DFT results

Task: estimate the r2SCANh result for KLaF4 (space group P21/m).
Answer: volume per atom 15.9 Å3/atom

Q: What does r2SCAN+rVV10 give for Fe2Ca3O5Br2 (space group Cmmm, #65)?
A: The calculated band-gap energy is 1.71 eV.

Q: What does GGA-PBE give for CoPd2H2 (space group I4/mmm)?
A: The enthalpy of formation is 0.10 eV atom⁻¹.

Task: estimate the vdW-DF3-opt2 result for indium(II) selenide (space group I-4, #82).
Answer: enthalpy of formation -0.40 eV atom⁻¹
As measured, InSe (R3m) has a formation enthalpy of -118 kJ/mol (powder, 298 K, standard enthalpy from Barin's thermochemical tables).

Q: What does r²SCAN give for ZrMgLa2O6 (space group Fm-3m, #225)?
A: The calculated band-gap energy is 3.47 eV.

Q: What does r2SCAN+U+rVV10 give for vanadous chloride (space group Pnn2, #34)?
A: The volume per atom is 21.2 Å3/atom.

Task: estimate the r²SCAN result for GaMnN2 (space group I-42d, #122).
Answer: crystallographic density Dx 5.53 g cm⁻³, formation energy with respect to competing phases 192 meV atom⁻¹, cohesive energy (E_coh) 4.34 eV atom⁻¹ and N(EF) 0.14 per eV per atom

Q: What does GGA-PBE give for NaMnCrF6 (space group P-31c)?
A: The crystallographic density Dx is 3.55 g cm⁻³, the formation energy with respect to competing phases is 33 meV atom⁻¹ and the cohesive energy (E_coh) is 4.37 eV atom⁻¹.
As measured, NaMnCrF6 (P321) has a density of 3.52 g/cm³ (single crystal).